formula  space group  system  expt.  theory  calculated smallest direct gap [eV]
HfTiO4  P21/m  -  -  PBE0  6.032
Sr2BiAsO6  I4/m  (001) plane strained biaxially by -1.5%  -  HSE06@PBE  3.713
GeSi3O8  C2  +2.4% uniaxial strain along [010]  -  HSE06@PBE  6.700
WMo3O12  -  two-dimensional crystal, ΔL/L_0 = +2% along the in-plane direction orthogonal to a shortest lattice vector, other dimensions clamped  -  HSEsol  1.886
GaAl3O6  R-3  +1% biaxial strain in the (0001) plane  GaAl3O6 (alloy, R-3c): band gap 7.88 eV (film, XPS energy-loss onset)  PBE0@PBE  6.780
In3Ga2P2As3  R3m  (0001) plane strained biaxially by +0.5%  -  DFT-HSE06  0.641
MgCd2Zn3O6  R3  -  -  DFT-PBE  0.670
MgB2ZrO6  R-3  -  -  DFT-PBEsol  4.380